DFT results

Sn₅SeTe₄ in I4/mmm by rev-vdW-DF2 → volume 32.6 Å^3/atom
Ta₂O₅ in I4/mmm by DFT-PBEsol → wavenumber of the lowest-lying optical phonon at the Brillouin zone centre (negative if imaginary) -176.9 cm⁻¹, mean clamped-ion dielectric constant 4.195, static refractive index n(0) averaged over directions 2.048; vs observed: Ta2O5 (phase not stated): electronic permittivity 4.84 (from refractive index squared), refractive index 2.28 (at 400 nm)
Hg₃SeTe₂ in I-4m2 by B3LYP → calculated band gap 0.24 eV
FeCo₄Ni in P3m1 by optB88-vdW → volume 10.9 Å^3/atom
BaB₆ in Pm-3m by MACE-MPA-0 (machine-learned potential) → aggregate compressional wave velocity V_P 8.693 km/s, shear sound speed (polycrystalline) 5.287 km/s, θ_D from the mean sound velocity 782.6 K; vs observed: Debye temperature 824 K
Cs₂Tl₂Br₃Cl₃ in Fmm2, -1.6% strain applied along the [010] axis by DFT-r2SCAN → unit cell dimension a 11.22 Å, lattice parameter b 11.48 Å, c-axis length 11.48 Å, density 4.583 g/cm³, average nearest-neighbour interatomic distance 2.961 Å, min. Cl–1NN distance 2.631 Å
MgCd₃Zn₄O₈ in Pm by MACE-MPA-0 (machine-learned potential) → Voigt–Reuss–Hill shear modulus 28.62 GPa, VRH-averaged elastic modulus E 78.85 GPa, Poisson's ratio from the Hill-averaged bulk and shear moduli 0.377, aggregate compressional wave velocity V_P 5.108 km/s, shear sound speed (polycrystalline) 2.267 km/s, θ_D from the mean sound velocity 316.1 K
AuGaTe₂ in P4/nmm, (001) plane strained biaxially by -1.5% by MACE-MPA-0 (machine-learned potential) → strain energy 4.633 meV/atom, half-trace of the in-plane stress tensor (compression negative) -2.034 GPa
Ge₂SbScTe₅ in P3m1 by DFT-r2SCAN → calculated band gap 0.40 eV
LaPt₃B in P6/mmm, (0001) plane strained biaxially by +0.8% by DFT-r2SCAN → calculated band gap 0.00 eV
In₂PAs in R3m, (0001) plane strained biaxially by +1.2% by DFT-PBE → volume 28.5 Å^3/atom
PbZrO₃ in Pm-3m, pressure: 5 GPa by rev-vdW-DF2 (remark: doubtful) → harmonic mean of the directional hole effective masses 1.569 m₀
Hf₂ZrNbO₈ in P-4m2, (110) plane strained biaxially by -0.5% by rev-vdW-DF2 (remark: doubtful) → near-Fermi-level density of states (DOS, window half-width ≈ 0.4 eV) 0.260 states/eV per atom
CoRh2O4 in Fd-3m, at 6 GPa by DFT-PBE → volume 10.8 Å^3/atom
fcc Co, without spin polarization by DFT (LDA) → near-Fermi-level density of states (DOS, window half-width ≈ 0.4 eV) 2.147 states/eV per atom
Cd₂SeTe in R3m by optB88-vdW → wavenumber of the lowest-lying optical phonon at the Brillouin zone centre (negative if imaginary) 29.64 cm⁻¹
GaP by DFT-PBEsol → static relative permittivity 12.7; vs observed: static permittivity 11.1 (cubic)
CoNiGeSi in Pmc2₁, strained +3.6% in shear between [001] and [100] by DFT (LDA) → calculated band gap 0.00 eV
Mn₂AuAl in P4/mmm by DFT-PBEsol → volume 14.6 Å^3/atom
SbF₃ in Fm-3m by DFT (LDA) → calculated E_g^dir 3.599 eV
TlCdI₃ in Cmcm, at the lattice parameters of TlGeI₃ by TPSS → calculated band gap 2.24 eV
WSTe in P-6m2 by PBE+D3(BJ) → formation energy -0.43 eV/atom
RuIn₃ in P4₂/mnm, -1.5% strain applied along the [001] axis by DFT-r2SCAN → volume 22.4 Å^3/atom
Fe₂PtNi₅ in P4/mmm by AM05 → net spin moment 1.17 μB/atom
PbHf₂SiO₈ in P2 by DFT-PBE → average distance from the Pb site to its 6 nearest neighbors 2.171 Å
CdZn₂O₃ in P3m1 by DFT-PBE → formation energy -1.40 eV/atom
HfTiGe₂ in Amm2, (001) plane strained biaxially by +1% by DFT-PBEsol → maximum distance from Ti to its first-shell neighbors 3.047 Å, strain component in the direction normal to (001) -1.203 %
Zn₅HgS₃Te₃ in P3m1 by DFT-r2SCAN → formation energy -0.57 eV/atom
LiBS2 in R3m, at 8 GPa by DFT-PBE → (V − V_0)/V_0 -10.15 %
Ba2ZnMoO6 in Fm-3m by DFT-PBE (remark: without LO-TO splitting) → highest phonon wavenumber at q = 0 (without LO–TO splitting) 746 cm⁻¹; vs observed: highest zone-centre phonon 785 cm⁻¹ (powder, Raman)
W₃MoSe₈ in P-6m2 by rVV10 → elastic modulus C13 14.05 GPa, elastic modulus C33 55.74 GPa, elastic modulus C44 14.30 GPa, Poisson's ratio from the Hill-averaged bulk and shear moduli 0.233
TaMo2ReS8 in P2/m, at 3 GPa by r2SCAN+rVV10 → calculated band gap 0.00 eV